Calculations on double perovskite Sr2AlSbO6 with PBE yield a calculated electronic band gap of 1.94 eV. With PBEsol, we obtain for MnCoGeSi (P21, #4) a unit cell dimension a of 4.537 angstrom, a c of 4.543 angstrom, a density ρ of 7.668 g/cc, a mean NN distance of 2.323 angstrom and an angle β between the conventional lattice vectors a and c of 90.72 °. With PBE+D3, we obtain for GaAlAsSb (P3m1) (+3.6% uniaxial strain along [1-100]) (remark: without LO-TO splitting) a highest phonon wavenumber at q = 0 (without LO–TO splitting) of 351 cm^-1. Calculations on MgZnMo2O8 (P2, #3) with PBE (remark: doubtful) yield a directional harmonic mean hole mass ⟨1/mh*⟩⁻¹ of 2.533 mₑ. With MACE-MPA-0 (machine-learned potential), we obtain for an atomically thin sheet of C (remark: without LO-TO splitting) a highest phonon wavenumber at q = 0 (without LO–TO splitting) of 1225 cm^-1. Calculations on NbMoS2Se2 (Pm, #6) with PBE+D3(BJ) yield a density ρ of 6.042 g/cc, a mean NN distance of 2.466 angstrom, a unit cell dimension a of 5.699 angstrom, a unit-cell parameter b of 3.293 angstrom, a c of 6.337 angstrom and an angle β between the conventional lattice vectors a and c of 108.3 °. With PBEsol+D3, we obtain for ordered Sn0.25Ge0.75O2 (Cmmm, #65) a directional harmonic mean hole mass ⟨1/mh*⟩⁻¹ of 1.390 mₑ. Calculations on TiS2 (P-3m1) (+3% biaxial strain in the (0001) plane, other dimensions held) with PBE+D3(BJ) (remark: doubtful) yield an electronic density of states near the Fermi level (within about 0.2 eV) of 0.135 states/eV per atom. Calculations on WGeSi (I4mm, #107) ((001) in-plane biaxial strain of +1%) with revPBE yield an electronic density of states near the Fermi level (within about 0.2 eV) of 0.168 states/eV per atom, an average Fermi velocity of 4.614 10⁵ m/s, a strain energy of 3.809 meV per atom and a mean in-plane normal stress in the tension-positive convention of 4.125 GPa. With PBEsol, we obtain for YScGaN3 (P3m1, #156) ((0001) in-plane biaxial strain of -2.4%) an ε⊥ (normal to the (0001) plane) of 1.277 %. Experiment gives unstrained SnS (Pnma) a shear modulus of 23.11 GPa (polycrystal, 97% dense, ultrasonic speeds), a Young's modulus of 39.6 GPa (ultrasonic pulse echo) and a Poisson's ratio of 0.37 (ultrasonic pulse echo). With MACE-MPA-0 (machine-learned potential), we obtain for SnS (Fm-3m, #225) (lattice parameters set to PbS values) a Hill shear modulus of 21.31 GPa, a Young's modulus (Voigt–Reuss–Hill average) of 54.02 GPa, an elastic tensor component C11 of 83.83 GPa, an elastic tensor component C12 of 16.19 GPa, an elastic tensor component C44 of 15.50 GPa and a Poisson's ratio (Voigt–Reuss–Hill average) of 0.268. Calculations on ZrTiSi2 (Pmn21) (-1.5% uniaxial strain along [010]) with r2SCAN yield a strain energy of 2.223 meV per atom and a uniaxial normal stress (compression negative) of -2.839 GPa. Calculations on Fe2CoPt (Pmmm, #47) with PET-OMat-S (machine-learned potential) yield a lowest zone-centre optic mode frequency (negative when imaginary) of 120.1 cm^-1. With r2SCAN, we obtain for LaY4N5 (R-3m, #166) ((0001) in-plane biaxial strain of +2%) an atomic volume of 15.9 Å3/atom. With LDA, we obtain for wurtzite InAs (P63mc) (-3% biaxial strain in the (0001) plane) a strain energy of 21.51 meV per atom and a mean in-plane normal stress in the tension-positive convention of -4.176 GPa. Calculations on ordered AlP0.5As0.5 (P3m1, #156) ((0001) in-plane biaxial strain of -0.75%) with r2SCAN (remark: without LO-TO splitting) yield a highest phonon wavenumber at q = 0 (without LO–TO splitting) of 473 cm^-1.